Relaxed structures from a DFT study of Au on Ti's site in SrTiO3 (Pm-3m)

They can include metastable forms and reference structures, such as a clean host or a free molecule. Learned potentials proposed many of the starting structures, and made any amorphous part.

A periodic cell (AuO78Sr26Ti25, charge -2, atomic moments summing to 1 μB), relaxed in r2SCAN:
130
Lattice="11.72 3.9067 0 0 11.72 -3.9067 3.9067 0 11.72" pbc="T T T"
Sr 0.019 11.712 -3.889
O 2.153 11.434 -2.398
O 9.885 11.705 -2.069
Ti 9.761 9.768 -1.966
O 7.801 9.894 -1.97
O 7.823 13.472 -1.978
Ti 9.754 13.692 -1.964
O 3.926 9.503 -1.946
Ti 1.957 9.73 -1.947
Ti 5.836 9.756 -1.949
O 5.675 11.711 -1.871
O 11.695 13.776 -1.943
O 1.794 7.747 -1.833
O 1.975 2.219 -0.135
Sr 3.923 3.92 -0.022
Sr 7.834 3.907 -0.029
O 1.955 5.729 -0.02
O 9.729 5.757 -0.006
O 5.836 5.964 -0.013
Sr 3.919 7.796 0.002
Sr 7.809 7.825 0.004
Sr 11.745 7.819 0.013
O 5.855 9.665 -0.017
O 9.741 9.881 -0.006
O 1.95 9.96 -0.015
Sr 3.907 11.72 0.008
Sr 7.817 11.712 -0.014
Sr 11.707 11.747 -0.023
O 9.743 13.577 -0.005
O 6.101 3.928 1.821
O 2.095 7.89 1.788
O 5.988 11.729 1.806
Ti 1.96 5.9 1.95
Ti 9.765 5.864 1.947
O 7.789 6.072 1.945
O 9.935 7.835 1.857
O 7.795 9.631 1.946
Ti 9.804 9.79 1.941
O 3.9 9.941 1.942
O 11.654 10.11 1.922
O 11.703 13.563 1.923
Ti 9.759 13.661 1.948
Au 1.974 1.953 1.968
Ti 5.876 1.953 1.951
O 4.05 2.257 1.955
O 11.584 5.583 1.965
O 3.896 5.701 1.952
Ti 5.881 5.836 1.957
Ti 1.966 9.777 1.952
Ti 5.874 9.756 1.969
O 9.544 11.751 2.049
O 9.525 3.889 2.056
O 5.693 7.824 2.051
O 1.527 4.197 2.179
O 5.901 2.06 3.901
Sr 3.905 3.91 3.908
Sr 7.796 3.909 3.923
Sr 11.701 3.895 3.921
O 5.845 5.711 3.884
O 9.716 5.967 3.915
Sr 3.918 7.825 3.904
Sr 7.821 7.824 3.888
O 9.76 9.668 3.899
O 5.852 9.903 3.881
O 13.678 10.034 3.932
Sr 3.908 11.715 3.912
Sr 7.794 11.709 3.908
Sr 11.712 11.753 3.906
O 13.667 13.514 3.914
O 9.795 13.784 3.893
O 1.941 1.676 4.042
Sr 11.659 7.796 3.963
O 5.959 7.792 5.626
O 9.869 3.918 5.746
O 13.762 7.825 5.699
O 3.9 9.658 5.833
Ti 13.674 9.782 5.831
O 7.805 9.872 5.846
O 9.862 11.718 5.754
O 11.722 13.785 5.846
O 3.907 1.846 5.881
Ti 5.864 1.945 5.861
O 7.805 2.125 5.879
O 7.795 5.748 5.869
Ti 13.674 5.849 5.872
Ti 5.855 5.865 5.858
Ti 9.762 5.851 5.857
O 3.894 5.971 5.854
O 11.692 5.981 5.888
O 9.65 7.819 5.95
Ti 5.855 9.736 5.892
O 11.71 9.661 5.853
Ti 9.761 9.764 5.855
Ti 9.766 13.68 5.851
Ti 13.678 13.672 5.854
O 5.724 3.912 5.952
O 5.759 11.704 5.999
O 13.557 11.733 6.042
O 13.539 3.904 6.087
O 5.83 9.438 7.74
Sr 7.863 11.735 7.748
O 5.858 1.803 7.785
Sr 3.906 3.903 7.805
Sr 7.818 3.901 7.798
Sr 11.708 3.911 7.825
O 9.739 5.752 7.809
O 5.843 6.013 7.778
O 13.657 6.019 7.834
Sr 3.882 7.791 7.817
Sr 7.816 7.783 7.81
Sr 11.726 7.822 7.81
O 13.666 9.63 7.81
O 9.751 9.871 7.802
Sr 11.715 11.708 7.816
O 9.789 13.566 7.787
O 13.684 13.814 7.812
O 5.965 3.915 9.534
O 13.774 3.906 9.648
O 7.825 1.839 9.712
O 3.893 2.054 9.743
O 9.925 7.795 9.655
Ti 5.861 1.954 9.76
O 3.89 5.699 9.763
O 11.708 5.719 9.752
Ti 5.851 5.851 9.767
Ti 9.772 5.867 9.764
Ti 13.678 5.869 9.767
O 7.81 5.966 9.752
O 9.653 3.901 9.855
O 13.532 7.811 9.892

A periodic cell (AuO78Sr26Ti25, atomic moments summing to 1 μB), relaxed in r2SCAN:
130
Lattice="11.72 3.9067 0 0 11.72 -3.9067 3.9067 0 11.72" pbc="T T T"
O 2.163 11.565 -2.174
Ti 1.972 9.731 -1.952
Ti 9.763 9.771 -1.966
O 7.818 9.892 -1.951
O 9.88 11.724 -2.042
O 7.798 13.527 -1.954
Ti 9.789 13.687 -1.959
O 3.928 9.562 -1.947
Ti 5.852 9.77 -1.947
O 5.714 11.721 -1.878
O 11.712 13.78 -1.943
O 1.828 7.787 -1.83
O 1.951 2.156 -0.029
Sr 3.928 3.928 -0.025
Sr 7.819 3.915 -0.013
O 1.957 5.755 0.006
O 9.763 5.777 -0.001
O 5.883 5.941 0.007
Sr 3.925 7.814 0.005
Sr 7.81 7.831 0.004
Sr 11.72 7.832 -0.002
O 5.868 9.693 0.002
O 1.959 9.885 0.001
O 9.771 9.855 0.005
Sr 3.913 11.713 0.009
Sr 7.827 11.714 -0.002
Sr 11.707 11.734 -0.001
O 9.754 13.606 0.001
O 2.089 7.853 1.84
Ti 5.903 1.957 1.943
O 6.022 3.918 1.872
O 3.925 5.765 1.949
O 9.921 7.825 1.883
Ti 9.781 9.777 1.949
O 5.981 11.733 1.861
O 11.721 13.58 1.946
Au 1.958 1.96 1.956
O 3.944 2.165 1.958
O 9.614 3.909 2.041
O 11.691 5.661 1.955
Ti 1.94 5.907 1.955
Ti 5.844 5.858 1.959
Ti 9.733 5.866 1.967
O 7.84 6.02 1.96
O 5.759 7.823 2.049
O 7.82 9.655 1.956
Ti 1.958 9.777 1.952
Ti 5.869 9.771 1.967
O 3.915 9.898 1.96
O 11.709 9.985 1.955
O 9.624 11.741 2.032
Ti 9.76 13.672 1.955
O 1.755 4.074 2.182
O 1.965 1.763 3.941
O 5.874 2.048 3.914
Sr 3.905 3.923 3.911
Sr 7.814 3.912 3.922
Sr 11.707 3.898 3.935
O 5.87 5.75 3.901
O 9.769 5.945 3.912
Sr 3.916 7.835 3.912
Sr 7.813 7.827 3.912
Sr 11.688 7.823 3.947
O 9.77 9.701 3.91
O 5.867 9.883 3.907
O 13.689 9.98 3.931
Sr 3.912 11.716 3.913
Sr 7.815 11.719 3.905
Sr 11.712 11.745 3.918
O 13.673 13.565 3.918
O 9.785 13.758 3.91
O 5.954 7.808 5.713
O 13.76 7.827 5.729
Ti 5.86 1.956 5.837
O 9.867 3.917 5.793
Ti 13.68 9.782 5.839
O 9.854 11.728 5.796
O 3.916 1.864 5.873
O 7.813 2.087 5.882
O 7.818 5.77 5.861
Ti 5.863 5.871 5.862
Ti 9.771 5.858 5.866
Ti 13.673 5.866 5.904
O 3.912 5.954 5.865
O 11.723 5.96 5.873
O 9.689 7.819 5.93
O 3.913 9.685 5.86
O 11.725 9.692 5.863
Ti 5.863 9.765 5.881
Ti 9.771 9.771 5.861
O 7.818 9.858 5.865
Ti 9.767 13.689 5.857
Ti 13.677 13.676 5.857
O 11.725 13.778 5.865
O 5.768 3.91 5.963
O 13.577 3.915 6.001
O 5.782 11.721 5.995
O 13.591 11.741 6.014
O 5.861 1.837 7.831
Sr 3.91 3.922 7.808
Sr 7.822 3.918 7.805
Sr 11.716 3.91 7.827
O 9.757 5.792 7.817
O 5.872 5.982 7.809
O 13.682 5.99 7.802
Sr 3.906 7.804 7.81
Sr 7.827 7.803 7.805
Sr 11.727 7.826 7.82
O 5.854 9.568 7.795
O 13.678 9.663 7.82
O 9.774 9.845 7.817
Sr 3.918 11.714 7.813
Sr 7.853 11.723 7.776
Sr 11.729 11.718 7.81
O 9.775 13.603 7.815
O 13.674 13.798 7.825
O 5.966 3.913 9.633
Ti 5.867 1.961 9.728
O 13.778 3.918 9.669
O 9.92 7.807 9.698
O 7.82 1.866 9.761
O 3.908 2.056 9.758
O 9.675 3.911 9.842
O 3.91 5.74 9.767
O 11.731 5.74 9.751
Ti 5.861 5.864 9.771
Ti 9.78 5.876 9.769
Ti 13.682 5.866 9.794
O 7.823 5.97 9.783
O 13.565 7.813 9.867

A periodic cell (AuO36Sr12Ti11, charge +1), relaxed in r2SCAN with forces of up to 0.11 eV/Å left:
60
Lattice="3.9067 7.8133 3.9067 3.9067 3.9067 -7.8133 -3.9067 7.8133 -3.9067" pbc="T T T"
O 1.945 7.826 -9.769
O -0.002 9.771 -9.765
Sr 3.9 3.919 -7.819
Sr 3.899 7.814 -7.82
O 1.962 9.754 -7.816
Sr -0.008 11.722 -7.804
O 1.93 13.704 -7.796
O 3.887 5.807 -5.862
O 0.012 5.87 -5.856
Ti 1.893 5.864 -5.861
O 1.964 7.808 -5.861
O 5.827 7.824 -5.877
Ti -1.956 9.77 -5.92
O 0.003 9.766 -5.878
Ti 1.945 9.765 -5.854
O 3.908 9.788 -5.859
O 1.948 11.722 -5.864
O 3.911 13.671 -5.866
Ti 5.859 13.673 -5.859
Ti 1.953 13.668 -5.803
O 1.95 15.634 -5.843
O 1.947 1.958 -3.895
O 1.948 5.867 -3.904
Sr 0.011 7.816 -3.911
Sr 3.896 7.81 -3.903
O -1.932 9.734 -3.926
O 1.958 9.758 -3.909
O 5.865 9.767 -3.906
Sr 0.005 11.716 -3.915
Sr 3.895 11.721 -3.899
O 1.958 13.666 -3.92
O 5.85 13.669 -3.912
Sr 3.897 15.624 -3.898
O 1.957 3.903 -1.95
O -0.003 5.841 -1.954
Ti 1.958 5.858 -1.96
O 1.942 7.817 -1.953
Au -1.952 9.767 -1.954
O 0.019 9.817 -1.951
Ti 2.013 9.761 -1.952
O 3.894 9.755 -1.959
Ti 5.899 9.765 -1.993
O 1.981 11.727 -1.964
O 0 13.667 -1.957
O 1.956 15.618 -1.971
O -0.005 1.955 -1.948
Ti -1.934 5.817 -1.933
O 3.902 5.858 -1.936
O -1.924 7.803 -1.938
O 5.833 11.71 -1.943
Ti 1.912 13.671 -1.915
O 1.944 5.872 0.002
Sr 0.005 7.812 0.005
Sr 3.915 7.815 -0.011
O 1.962 9.77 0.005
Sr 0.005 11.706 0.005
Sr 3.915 11.717 -0.008
O 1.948 13.672 -0.002
Ti 1.932 5.904 1.933
O 1.962 7.801 1.955

A periodic cell (AuO78Sr26Ti25, charge +1), relaxed in r2SCAN:
130
Lattice="11.72 3.9067 0 0 11.72 -3.9067 3.9067 0 11.72" pbc="T T T"
O 0.004 5.861 -1.952
O 1.941 7.833 -1.967
Ti 1.964 9.707 -1.954
O 3.904 9.748 -1.955
Ti 5.862 9.773 -1.955
O 7.814 9.775 -1.954
Ti 9.766 9.77 -1.959
O 5.844 11.725 -1.954
O 9.768 11.724 -1.951
O 7.791 13.653 -1.956
Ti 9.794 13.678 -1.955
O 11.713 13.687 -1.953
O 5.871 7.816 -1.95
O 1.98 11.704 -1.939
O 1.951 1.943 -0.017
O 5.859 1.957 0
Sr 3.913 3.912 -0.01
Sr 7.81 3.905 -0.015
O 1.953 5.881 0
O 5.87 5.856 0.003
O 9.76 5.864 -0.005
Sr 3.921 7.818 0
Sr 7.801 7.826 -0.005
Sr 11.711 7.822 -0.005
O 1.952 9.746 -0.001
O 5.86 9.776 0.001
O 9.768 9.758 -0.001
Sr 3.914 11.71 0.005
Sr 7.827 11.709 0.004
Sr 11.704 11.718 -0.001
O 9.756 13.68 -0.004
Ti 5.916 1.952 1.94
O 1.928 3.923 1.938
O 9.733 3.906 1.949
O 5.858 7.811 1.95
O 9.756 11.719 1.949
O 11.721 13.66 1.945
O 13.667 15.623 1.948
Au 1.953 1.954 1.953
O 3.921 1.984 1.955
O 5.89 3.909 1.957
O 3.911 5.848 1.951
O 11.704 5.83 1.952
Ti 1.94 5.918 1.954
Ti 5.829 5.857 1.954
O 7.834 5.881 1.955
Ti 9.709 5.86 1.966
O 1.963 7.794 1.967
O 9.781 7.809 1.953
Ti 1.95 9.796 1.951
O 3.902 9.766 1.951
Ti 5.861 9.763 1.958
O 7.812 9.76 1.953
Ti 9.766 9.761 1.954
O 11.722 9.786 1.954
O 5.861 11.722 1.964
Ti 9.762 13.671 1.955
O 1.954 1.964 3.922
O 5.866 1.95 3.91
Sr 3.907 3.915 3.914
Sr 7.815 3.909 3.921
Sr 11.712 3.903 3.915
O 1.958 5.855 3.904
O 5.864 5.858 3.904
O 9.765 5.857 3.906
Sr 3.911 7.826 3.916
Sr 7.804 7.82 3.916
Sr 11.71 7.823 3.916
O 5.859 9.76 3.908
O 9.765 9.767 3.906
Sr 3.909 11.709 3.906
Sr 7.821 11.711 3.895
Sr 11.711 11.731 3.917
O 9.775 13.675 3.905
O 13.673 13.67 3.903
Ti 5.855 1.949 5.828
O 5.857 11.722 5.847
O 3.906 1.948 5.866
O 7.809 1.96 5.874
O 5.852 3.903 5.863
O 9.776 3.906 5.86
O 3.908 5.862 5.856
Ti 5.865 5.861 5.859
O 7.815 5.853 5.859
Ti 9.77 5.861 5.861
O 11.723 5.863 5.867
Ti 13.671 5.87 5.92
O 5.86 7.812 5.859
O 9.767 7.813 5.86
O 13.676 7.813 5.873
O 3.905 9.767 5.862
Ti 5.86 9.766 5.865
O 7.812 9.77 5.863
Ti 9.767 9.766 5.86
O 11.721 9.764 5.857
Ti 13.674 9.767 5.854
O 9.765 11.722 5.859
O 13.673 11.723 5.86
Ti 9.759 13.675 5.858
O 11.717 13.684 5.858
Ti 13.667 13.675 5.858
O 5.858 1.959 7.832
Sr 3.906 3.918 7.811
Sr 7.821 3.913 7.8
Sr 11.71 3.903 7.827
O 5.86 5.865 7.816
O 9.755 5.861 7.815
O 13.675 5.854 7.794
Sr 3.901 7.802 7.804
Sr 7.821 7.804 7.804
Sr 11.714 7.822 7.825
O 5.854 9.772 7.815
O 9.769 9.768 7.814
O 13.675 9.776 7.811
Sr 3.906 11.712 7.807
Sr 7.822 11.71 7.803
Sr 11.73 11.716 7.801
O 13.668 13.678 7.814
Ti 5.86 1.942 9.706
O 3.907 1.959 9.759
O 7.809 1.953 9.758
O 5.865 3.912 9.771
O 9.756 3.909 9.767
O 13.682 3.912 9.761
Ti 5.862 5.832 9.769
O 7.812 5.876 9.776
Ti 9.77 5.865 9.767
O 11.724 5.854 9.753
Ti 13.679 5.862 9.797
O 13.673 7.812 9.755

A periodic cell (AuO78Sr26Ti25, charge -3), relaxed in r2SCAN with forces of up to 0.13 eV/Å left:
130
Lattice="11.72 3.9067 0 0 11.72 -3.9067 3.9067 0 11.72" pbc="T T T"
O 1.898 11.512 -2.51
O 7.821 9.66 -2.116
O 11.72 13.555 -2.085
O 2.041 7.793 -1.994
Ti 1.943 9.739 -1.957
Ti 5.874 9.758 -1.97
Ti 9.786 9.763 -1.971
O 6.001 11.694 -1.994
Ti 9.754 13.655 -1.959
O 5.783 7.803 -1.95
O 9.678 11.722 -1.881
O 3.927 9.821 -1.827
O 11.718 9.832 -1.824
O 7.872 13.763 -1.837
O 1.764 2.01 -0.173
Sr 3.828 3.831 0.049
Sr 7.834 3.909 -0.003
Sr 11.694 3.975 -0.023
O 5.662 5.837 -0.036
O 2.087 5.941 -0.046
O 9.859 5.927 -0.05
Sr 3.916 7.798 0.001
Sr 7.832 7.805 -0.02
O 9.618 9.74 -0.01
O 1.819 9.807 -0.047
O 6.015 9.79 -0.024
Sr 7.836 11.72 -0.01
Sr 11.722 11.704 -0.003
O 9.901 13.698 -0.008
Sr 11.806 7.749 0.081
Sr 4.094 11.584 0.083
O 4.108 1.915 1.596
O 7.767 5.813 1.733
O 2.072 4.057 1.835
O 3.912 9.697 1.785
O 11.695 9.715 1.812
O 7.82 13.6 1.774
Ti 5.848 1.933 1.945
O 5.832 3.928 1.931
O 9.854 3.909 1.903
Ti 5.892 5.848 1.936
O 5.974 7.838 1.901
Ti 9.775 9.74 1.938
Ti 1.957 9.762 1.947
O 5.781 11.73 1.945
O 9.857 11.741 1.906
Ti 1.979 5.807 1.966
Ti 9.78 5.854 1.958
O 11.531 6.117 2.018
O 1.838 7.893 1.954
O 9.56 7.867 1.988
Ti 5.905 9.748 1.979
Ti 9.739 13.642 1.972
O 3.916 6.03 2.082
O 7.807 9.926 2.081
O 11.719 13.81 2.065
Au 1.99 1.315 2.672
Sr 3.99 3.953 3.829
O 5.729 1.934 3.876
Sr 7.795 3.884 3.9
O 9.546 5.821 3.904
O 6.011 5.85 3.864
Sr 3.897 7.831 3.899
Sr 7.803 7.801 3.907
Sr 11.713 7.814 3.873
O 13.529 9.741 3.927
O 5.721 9.752 3.864
O 9.908 9.819 3.893
Sr 3.928 11.713 3.894
Sr 7.812 11.726 3.92
Sr 11.729 11.704 3.892
O 9.628 13.646 3.876
O 13.837 13.768 3.869
Sr 11.561 3.819 4.02
O 2.051 2.634 4.153
O 11.746 13.611 5.63
O 3.9 5.787 5.694
O 11.689 5.78 5.707
O 5.765 7.792 5.725
O 7.82 9.697 5.678
O 2.052 0.055 5.766
O 5.941 3.913 5.805
O 9.83 7.817 5.808
Ti 9.77 9.768 5.843
O 5.941 11.695 5.815
O 13.756 11.756 5.785
Ti 13.671 13.663 5.845
Ti 5.849 1.961 5.881
O 9.664 3.915 5.868
Ti 5.858 5.878 5.856
Ti 9.758 5.858 5.858
Ti 13.679 5.858 5.882
Ti 13.677 9.731 5.874
Ti 5.864 9.759 5.877
O 9.705 11.718 5.856
Ti 9.783 13.668 5.883
O 3.911 2.03 6.036
O 7.793 5.95 6.004
O 3.913 9.861 5.963
O 11.714 9.862 5.987
O 13.588 7.898 6.188
O 6.053 1.969 7.743
O 6.013 9.547 7.719
O 10.061 13.682 7.744
Sr 3.92 3.93 7.818
Sr 7.812 3.9 7.81
Sr 11.709 3.901 7.82
O 13.464 5.793 7.823
O 5.692 5.896 7.764
O 9.889 5.887 7.793
Sr 3.927 7.843 7.789
Sr 7.832 7.789 7.824
Sr 11.69 7.789 7.825
O 9.627 9.732 7.79
O 13.827 9.956 7.832
Sr 7.802 11.727 7.806
Sr 11.745 11.701 7.814
O 13.544 13.626 7.79
O 3.884 1.881 9.53
O 7.807 5.786 9.575
O 5.807 3.933 9.682
O 9.849 3.901 9.707
Ti 13.682 5.861 9.746
O 13.742 7.826 9.669
Ti 5.859 1.952 9.799
O 13.593 3.916 9.812
Ti 9.759 5.845 9.779
Ti 5.871 5.861 9.775
O 7.85 2.013 9.883
O 11.69 5.934 9.886

A periodic cell (AuO78Sr26Ti25, charge -3), relaxed in r2SCAN:
130
Lattice="11.72 3.9067 0 0 11.72 -3.9067 3.9067 0 11.72" pbc="T T T"
O 1.878 11.462 -2.737
O 7.813 9.631 -2.094
O 11.715 13.541 -2.069
Ti 1.928 9.755 -1.986
Ti 5.852 9.77 -1.97
Ti 9.756 9.775 -1.977
O 9.63 11.741 -1.989
Ti 9.738 13.679 -1.969
O 2.077 7.81 -1.906
O 3.915 9.89 -1.862
O 11.708 9.898 -1.87
O 6.04 11.714 -1.928
O 7.861 13.833 -1.855
O 1.791 2.132 -0.181
O 2.045 5.852 -0.055
O 9.791 5.852 -0.054
O 1.822 9.876 -0.054
Sr 7.8 3.918 -0.003
O 5.698 5.944 -0.044
Sr 3.892 7.808 -0.015
Sr 7.796 7.811 -0.022
Sr 11.768 7.78 0.043
O 5.968 9.736 -0.035
O 9.636 9.849 -0.02
Sr 7.814 11.73 -0.007
Sr 11.701 11.711 -0.022
O 9.879 13.631 -0.011
Sr 3.797 3.831 0.059
Sr 4.056 11.617 0.068
O 4.092 1.89 1.64
O 5.759 3.945 1.835
O 7.748 5.786 1.784
O 3.894 9.693 1.795
O 11.68 9.693 1.818
O 7.807 13.586 1.793
Ti 5.836 1.947 1.95
O 2.101 4.07 1.94
Ti 1.962 5.819 1.933
Ti 5.864 5.851 1.938
O 1.793 7.904 1.864
O 9.503 7.882 1.89
Ti 9.756 9.739 1.928
Ti 1.931 9.764 1.914
O 5.745 11.752 1.874
O 9.884 3.929 1.977
Ti 9.772 5.869 1.95
O 3.897 6.085 2.037
O 11.515 6.193 1.965
O 5.989 7.857 1.982
Ti 5.883 9.762 1.98
O 7.792 9.975 2.044
O 9.873 11.756 1.996
Ti 9.716 13.646 1.971
O 11.703 13.855 2.051
Au 1.92 1.193 2.508
Sr 3.913 3.926 3.825
O 5.733 2.029 3.875
Sr 7.773 3.91 3.902
O 5.952 5.77 3.855
O 9.581 5.913 3.895
Sr 3.872 7.842 3.875
Sr 7.794 7.809 3.9
Sr 11.768 7.794 3.861
O 9.872 9.738 3.882
O 13.534 9.848 3.909
O 5.731 9.858 3.858
Sr 3.908 11.721 3.889
Sr 7.789 11.731 3.918
Sr 11.707 11.714 3.873
O 13.802 13.704 3.862
O 9.632 13.755 3.875
Sr 11.53 3.814 4.029
O 2.041 2.408 4.079
O 5.721 7.801 5.608
O 11.731 13.583 5.646
O 3.882 5.757 5.714
O 11.674 5.752 5.74
O 7.807 9.678 5.706
O 2.068 0.069 5.83
O 9.607 3.931 5.785
Ti 5.836 5.896 5.838
Ti 9.762 9.773 5.829
Ti 13.656 9.754 5.843
O 9.655 11.736 5.759
Ti 13.652 13.676 5.823
Ti 5.831 1.976 5.888
O 5.964 3.928 5.893
Ti 9.744 5.862 5.852
Ti 13.664 5.86 5.873
O 7.779 6.002 5.949
O 9.866 7.833 5.883
Ti 5.85 9.759 5.884
O 3.899 9.899 5.931
O 5.959 11.703 5.899
O 13.779 11.765 5.867
Ti 9.76 13.686 5.873
O 3.898 2.093 6.023
O 13.512 7.899 6.011
O 11.703 9.923 5.952
O 6.017 1.894 7.748
O 5.956 9.41 7.701
O 10.017 13.621 7.738
Sr 3.876 3.949 7.798
Sr 7.785 3.908 7.808
Sr 11.691 3.924 7.824
O 9.836 5.828 7.785
O 13.482 5.905 7.818
O 5.71 6.003 7.753
Sr 3.88 7.837 7.785
Sr 7.831 7.789 7.813
Sr 11.682 7.809 7.803
O 9.654 9.832 7.781
O 13.788 9.848 7.817
Sr 11.737 11.72 7.802
Sr 7.848 11.754 7.773
O 13.558 13.733 7.784
O 3.869 1.852 9.561
O 5.747 3.949 9.572
O 7.795 5.76 9.602
O 13.54 3.929 9.72
Ti 5.846 5.868 9.748
Ti 13.649 5.88 9.74
O 9.64 7.825 9.684
Ti 5.833 1.96 9.798
O 9.883 3.922 9.79
Ti 9.737 5.858 9.774
O 11.678 6.002 9.838
O 13.786 7.84 9.772
O 7.833 2.068 9.856
Sr 15.525 3.986 11.645

A periodic cell (AuO36Sr12Ti11, charge +1), relaxed in r2SCAN with forces of up to 0.11 eV/Å left:
60
Lattice="3.9067 7.8133 3.9067 3.9067 3.9067 -7.8133 -3.9067 7.8133 -3.9067" pbc="T T T"
O 0.003 9.889 -9.829
Ti 1.968 9.72 -9.75
Sr 3.9 7.816 -7.817
O 1.897 9.848 -7.82
Sr -0.002 11.708 -7.799
O 2.05 13.563 -7.801
Sr 3.902 15.614 -7.815
Ti 1.902 5.868 -5.869
O 0.014 5.972 -5.931
O 2.079 7.802 -5.949
Ti -1.959 9.758 -5.923
Ti 1.952 9.773 -5.853
O 3.914 9.895 -5.927
O 2.062 15.63 -5.943
O 3.893 5.647 -5.767
O 0.004 9.66 -5.808
O 1.846 11.719 -5.775
O 3.914 13.562 -5.792
Ti 1.956 13.676 -5.807
O 5.742 15.634 -5.772
O 5.666 7.824 -5.746
O 1.88 5.951 -3.909
Sr 0.019 7.815 -3.924
Sr 3.89 7.802 -3.894
O 2.028 9.668 -3.912
O -2.049 9.874 -3.93
O 5.805 9.859 -3.909
Sr 0.004 11.734 -3.929
Sr 3.898 11.719 -3.905
O 5.929 13.581 -3.913
O 1.892 13.761 -3.921
Sr 3.899 15.626 -3.907
O 2.021 17.49 -3.9
O -1.755 7.798 -2.077
O 0.015 9.976 -2.056
O -0.006 2.058 -2.03
O 2.061 3.903 -2.046
Ti 1.955 5.851 -1.968
O 3.904 5.962 -2.011
Au -1.954 9.764 -1.958
Ti 2.008 9.752 -1.954
Ti 5.896 9.776 -1.996
O 2.086 11.726 -2.046
O -0.005 5.723 -1.894
O 1.825 7.82 -1.871
O 3.896 9.649 -1.89
O 5.728 11.707 -1.869
O -0.001 13.55 -1.899
Ti 1.918 13.657 -1.919
O 1.852 15.618 -1.879
Sr 0.004 0.011 -0.006
O 2.009 5.776 0
Sr 0.004 7.807 -0.002
Sr 3.914 7.811 -0.015
O 1.883 9.854 0
Sr 3.912 11.714 -0.013
O 2.009 13.573 -0.005
Ti 1.938 5.908 1.931
O 2.074 7.803 1.86
Ti 1.951 9.769 1.947

A periodic cell (AuO36Sr12Ti11, charge +1), relaxed in HSE06 with forces of up to 0.11 eV/Å left:
60
Lattice="3.9067 7.8133 3.9067 3.9067 3.9067 -7.8133 -3.9067 7.8133 -3.9067" pbc="T T T"
O 1.856 11.718 -9.622
Sr 3.919 3.936 -7.797
O 1.903 5.944 -7.823
Sr -0.003 7.81 -7.806
O 2.003 9.667 -7.822
Sr 0.001 11.737 -7.806
O 1.878 13.835 -7.809
O 2.019 11.729 -5.959
Ti 1.882 5.856 -5.86
O 3.903 5.954 -5.933
Ti -1.955 9.785 -5.934
O 0.008 9.836 -5.918
Ti 1.94 9.758 -5.852
Ti 5.833 9.828 -5.883
O 3.915 13.737 -5.911
O 0.024 5.8 -5.818
O 1.89 7.816 -5.779
O 3.92 9.709 -5.819
O 5.802 11.708 -5.769
O -0.002 13.608 -5.804
Ti 1.965 13.66 -5.787
O 1.89 15.641 -5.757
O 3.903 17.509 -5.821
O 1.909 2.047 -3.886
Sr 0.015 3.91 -3.912
O 1.995 5.781 -3.903
O -1.988 5.955 -3.912
Sr 0.017 7.82 -3.901
Sr 3.897 7.812 -3.911
O -1.871 9.61 -3.914
O 5.903 9.677 -3.903
O 1.92 9.85 -3.913
Sr 0.008 11.707 -3.914
Sr 3.9 11.72 -3.9
O 2.006 13.583 -3.929
O -1.848 11.727 -2.098
O 2.024 15.617 -2.059
O -0.006 5.922 -1.996
Ti 1.976 5.874 -1.96
O 2.025 7.815 -2.036
Au -1.949 9.768 -1.956
O 3.891 9.832 -1.996
Ti 5.921 9.754 -2.003
O 5.917 11.718 -2.032
O 0.011 13.748 -1.994
O 1.895 3.902 -1.856
Ti -1.917 5.8 -1.93
O 0.012 9.679 -1.882
Ti 2.033 9.776 -1.95
O 1.904 11.727 -1.876
Ti 1.901 13.691 -1.903
Sr 0.013 3.902 0.005
O 1.912 5.964 0.007
Sr -0.004 7.821 -0.006
Sr 3.919 7.82 -0.009
O 2.01 9.687 0.008
Sr -0.003 11.695 -0.015
O 2.02 11.737 1.86
O 3.904 9.708 2.002
Ti 1.959 9.767 1.955

A periodic cell (AuO36Sr12Ti11, net moment 1 μB), relaxed in HSE06 with forces of up to 0.10 eV/Å left:
60
Lattice="3.9067 7.8133 3.9067 3.9067 3.9067 -7.8133 -3.9067 7.8133 -3.9067" pbc="T T T"
O 0.005 9.842 -9.765
O 1.971 9.831 -7.814
Sr -0.002 11.706 -7.818
O 1.955 13.506 -7.791
O 2.052 15.629 -5.984
O 3.895 5.661 -5.865
Ti 1.908 5.853 -5.887
O 0.033 5.963 -5.864
O 2.104 7.8 -5.946
O 0.029 9.639 -5.879
Ti -1.96 9.75 -5.927
Ti 1.95 9.765 -5.867
O 3.903 9.958 -5.868
O 3.914 13.559 -5.865
O 1.826 11.72 -5.753
Ti 1.935 13.667 -5.817
O 5.757 15.585 -5.751
O 1.845 3.893 -5.718
O -2.022 7.798 -5.743
O 5.696 7.977 -5.671
O 1.96 5.963 -3.9
Sr 0.024 7.813 -3.949
Sr 3.886 7.792 -3.896
O 1.974 9.65 -3.914
O -1.932 9.918 -3.936
O 5.876 9.947 -3.882
Sr 0 11.715 -3.929
Sr 3.904 11.728 -3.923
O 5.861 13.557 -3.9
O 1.973 13.781 -3.927
Sr 3.901 15.618 -3.915
O 1.962 17.456 -3.893
O 2.113 3.893 -2.065
O -1.748 7.634 -2.135
O 2.087 11.719 -2.098
O 0.026 2.055 -1.964
O 0.034 5.655 -1.955
Ti 1.936 5.829 -1.992
O 3.902 9.648 -1.955
Ti 2 9.748 -1.971
Au -1.944 9.76 -1.958
Ti 5.886 9.772 -2.021
O 0.038 9.946 -1.959
O 0.026 13.586 -1.965
Ti -1.944 5.817 -1.948
O 3.914 5.977 -1.937
O 1.828 7.814 -1.871
Ti 1.914 13.647 -1.92
Sr 0.007 0.013 -0.02
Sr 0.002 3.881 -0.012
O 1.959 5.779 -0.004
Sr -0.004 7.808 -0.016
Sr 3.909 7.804 -0.016
O 1.97 9.87 -0.012
Sr -0.008 11.701 -0.009
Sr 3.908 11.694 -0.014
O 1.958 13.479 -0.027
O 2.089 7.841 1.843
Ti 1.918 5.888 1.903
Ti 1.94 9.756 1.929
